DFT results

Crystal	Space group	System	Theory	Remark	Result	lab value
spinel cobalt(II) chromite	-	neutral Co monovacancy (VCo), 28-atom cell	r2SCAN0	-	theoretical widest gap near the Fermi level 3.317 eV; theoretical gap between filled and empty levels 0.000 eV; net spin moment of the cell 13 μB; largest spin moment on one atom 2.848 μB	undoped CoCr2O4 (Fd-3m): band gap = 2.5 eV (single crystal, 10 K, optical conductivity onset from reflectivity)
W2Se3Te	P3m1	P substituting for Te, 25% P	HSE06	-	theoretical widest gap near the Fermi level 0.852 eV; theoretical gap between filled and empty levels 0.000 eV	-
In7P5As2	R3m, No. 160	-	SCAN	doubtful: the cell isn't fully relaxed	theoretical widest gap near the Fermi level 0.473 eV; theoretical gap between filled and empty levels 0.473 eV	-
NaLiAl2O4	C2/m	Ba substituting for Na, 1 in 4	PBE+D3(BJ)	-	theoretical widest gap near the Fermi level 3.642 eV; theoretical gap between filled and empty levels 0.000 eV	-
HfSi3O8	C2/m, No. 12	N replacing O (NO) (site 1 of 3), 6.25% N	HSE06@PBE	doubtful	theoretical widest gap near the Fermi level 3.377 eV	-
Ge2SSe	P21/m, No. 11	-	rVV10	-	theoretical widest gap near the Fermi level 1.109 eV; theoretical gap between filled and empty levels 1.109 eV	Ge2SSe (alloy, Pnma): band gap = 1.28 eV (optical absorption)
LiAlO2	P41212	neutral Al vacancy, 32-atom cell	PBE0@PBE	-	theoretical widest gap near the Fermi level 4.075 eV; theoretical gap between filled and empty levels 1.908 eV; net spin moment of the cell 3 μB; largest spin moment on one atom 0.371 μB	-
rutile zinc(II) fluoride	-	Al replacing Zn (AlZn), 1 in 16	r2SCAN	-	theoretical widest gap near the Fermi level 4.202 eV; theoretical gap between filled and empty levels 0.000 eV	undoped ZnF2 (P42/mnm): band gap = 7.0 eV
Sc2Ge2S5	-	2D sheet	HSE06	-	theoretical widest gap near the Fermi level 1.524 eV; theoretical gap between filled and empty levels 1.524 eV	-
ScInSi2O7	C2, No. 5	-	optB88-vdW	-	theoretical widest gap near the Fermi level 3.706 eV; theoretical gap between filled and empty levels 3.706 eV	-
Zn4SnSiO8	F-43m	N substituting for O (1-fold site), 1 in 32	PBEsol	-	theoretical widest gap near the Fermi level 0.873 eV; theoretical gap between filled and empty levels 0.000 eV	-
LaB2O4Cl	P-1	N substituting for O (site 3 of 4), 1 in 16	HSE06@PBE	-	theoretical widest gap near the Fermi level 4.163 eV; theoretical gap between filled and empty levels 2.411 eV; net spin moment of the cell 1 μB; largest spin moment on one atom 0.285 μB	-